DFT results

When WCu [P4/nmm] is calculated with DFT-PBEsol, the volume is 13.9 Å³/atom.
We ran PET-OMat-S+D3(BJ) (machine-learned potential) on Al₂As₃Ga [Cc, no. 9] and found that its volume is 22.8 Å³/atom.
When Cs9K3In2As6 [Pm] is calculated with PET-OMat-S (machine-learned potential), the volume is 41.9 Å³/atom.
When BiSbTe₃ [Cm, no. 8] is calculated with PBE+D3(BJ), the volume is 32.6 Å³/atom.
We ran DFT-PBE on rutile (O₂Ti) and found that its volume is 10.7 Å³/atom. In the lab, it shows a volume of 10.39 Å³/atom (diffraction).
We ran DFT-PBE on CrB-type SiSr and found that its volume is 27.8 Å³/atom. In experiments on it, the volume is 27.64 Å³/atom (diffraction).
We ran DFT-PBE on PbSe₂Sn [P4/nmm, no. 129] and found that its volume is 29.0 Å³/atom.
When AsGa₄In₄P₃Sb₄ [P3m1, no. 156] is calculated with PET-OMat-S+D3(BJ) (machine-learned potential), the volume is 27.5 Å³/atom.